DFT results

Q: What does PBEsol give for Ti$_{5}$TaO$_{10}$ in Amm2, No. 38?
A: The mass per unit volume is 5.231 g/cm^3, the average nearest-neighbor distance is 1.926 Å, the length of lattice vector a is 9.970 Å, the b-axis length is 3.805 Å, the unit-cell parameter c is 9.712 Å and the mean Ta-site bond distance (CN = 6) is 2.012 Å.

Task: estimate the PBE result for HgSe in P3$_{2}$21, No. 154 (remark: doubtful).
Answer: mass per unit volume 7.770 g/cm^3 and length of lattice vector a 4.556 Å
When HgSe (tiemannite, F-43m) is measured, the density is 8.39 g/cm³.

Task: estimate the rigid-ion Morse (force field) result for ZnSiO3 in C2/m (+3% uniaxial strain along [010]) (remark: doubtful: it relaxed to a cell whose proportions differ from the given one's by over 8%).
Answer: lowest ω$_{opt}$(Γ) (< 0 if imaginary) 109.3 cm^-1

Task: estimate the PBE result for BaHf2O6Sr in Cmmm (remark: doubtful).
Answer: harmonic mean of the directional hole effective masses 1.305 mₑ

Task: estimate the LDA+U result for Sc2Ti2S7 in C2/m.
Answer: conduction-band effective mass 0.90 mₑ

Task: estimate the GFN1-xTB (tight binding) result for AlP in Pa$\bar{3}$, No. 205.
Answer: Vickers hardness H$_{V}$ from an empirical formula 5.417 GPa, polycrystalline longitudinal elastic wave velocity v$_{l}$ 6.852 km/s, speed of sound (shear waves, polycrystal) 3.853 km/s and Debye temperature from elastic wave velocities 470.9 K
In the lab, AlP (F-43m) shows a Debye temperature of 687 K (300 K). In the lab, AlP (zincblende, F-43m) shows a Knoop hardness of 500 kgf/mm².

Q: What does LDA give for PtCd$_{4}$ in Ccce, No. 68?
A: The mass per unit volume is 9.675 g/cm^3, the average nearest-neighbor distance is 2.693 Å, the length of lattice vector a is 6.013 Å, the b-axis length is 12.22 Å, the unit-cell parameter c is 6.023 Å and the mean Cd-site bond distance (CN = 2) is 2.696 Å.

Q: What does PBE+D3(BJ) give for Sn2SSe3 in P-3m1 (at 0.5 GPa)?
A: The conduction-band effective mass is 0.27 mₑ.

Q: What does BLYP give for PdAg4Cd2Zn in R-3m?
A: The density of states within about 0.2 eV of the Fermi energy is 0.298 states/eV per atom.

Q: What does LDA give for BaTiAg$_{2}$Sb$_{4}$ in P4mm, No. 99?
A: The density of states within about 0.2 eV of the Fermi energy is 0.533 states/eV per atom.

Q: What does Stillinger-Weber (force field) give for Zn5STe4 in R3m?
A: The Voigt–Reuss–Hill shear modulus is 26.77 GPa, the Hill-averaged Young's modulus is 71.16 GPa, the elastic stiffness coefficient c$_{11}$ is 115.6 GPa, the elastic stiffness coefficient c$_{12}$ is 57.07 GPa, the elastic stiffness coefficient c$_{13}$ is 45.32 GPa and the elastic stiffness coefficient c$_{33}$ is 101.3 GPa.

Q: What does r2SCAN give for Ba2ZrTiO6 in Pmm2 (-0.75% uniaxial strain along [001])?
A: The strain-induced change in total energy is 0.563 meV/atom and the longitudinal stress in uniaxial tension (+) or compression (−) is -1.476 GPa.

Task: estimate the PBEsol result for ordered Ge$_{0.125}$Si$_{0.875}$ in Pm, No. 6 (under uniaxial strain of -2.4% in the [001] direction).
Answer: lowest ω$_{opt}$(Γ) (< 0 if imaginary) 76.38 cm^-1

Task: estimate the r2SCAN result for marcasite-type RuP2 in Pnnm (at 4 GPa).
Answer: volume 14.3 Å³ per atom
In the lab, RuP2 (Pnnm) at ambient pressure shows a volume of 14.42 Å³/atom (diffraction).

Task: estimate the PBEsol result for cubic perovskite NaTaO$_{3}$ (remark: without LO-TO splitting).
Answer: highest phonon wavenumber at q = 0 (without LO–TO splitting) 588 cm^-1

Task: estimate the PBEsol result for HfZrO4 in P-4m2 (-0.75% biaxial strain in the (001) plane).
Answer: volume 10.9 Å³ per atom

Task: estimate the PBE result for LaPb$_{3}$ in Pm$\bar{3}$m, No. 221 (in the LaSn$_{3}$ lattice) (remark: without LO-TO splitting).
Answer: highest phonon wavenumber at q = 0 (without LO–TO splitting) 133 cm^-1

Q: What does PBEsol give for ThOSe in P4/nmm, No. 129 (remark: doubtful)?
A: The static dielectric constant is 24.9.

Q: What does PBE give for Pt$_{2}$Ge in Pnma, No. 62 (in the Co$_{2}$Ge lattice)?
A: The average nearest-neighbor distance is 2.354 Å and the mean Pt-site bond distance (CN = 13) is 2.599 Å.

Task: estimate the RPBE result for PtPdSnSi in Pmc21 (on the lattice of PtPdGeSi).
Answer: density of states within about 0.2 eV of the Fermi energy 0.230 states/eV per atom

Q: What does rVV10 give for ScInAl$_{2}$N$_{4}$ in P$\bar{4}$2m, No. 111 (remark: doubtful: it includes the strain energy of another functional's geometry)?
A: The ΔH$_{f}$ is -1.09 eV per atom.

Q: What does MACE-MPA-0 (machine-learned potential) give for Ti$_{2}$PtNiSi$_{2}$ in P2$_{1}$/m, No. 11?
A: The K$_{0}$ is 179 GPa.

Q: What does LDA give for ordered In$_{0.5}$Ga$_{0.5}$N in P$\bar{4}$m2, No. 115 (remark: without LO-TO splitting)?
A: The highest phonon wavenumber at q = 0 (without LO–TO splitting) is 627 cm^-1.

Q: What does r2SCAN give for BaSrHfTiO6 in Pmmm (+1% biaxial strain in the (100) plane) (remark: doubtful)?
A: The harmonic mean of the directional hole effective masses is 1.342 mₑ.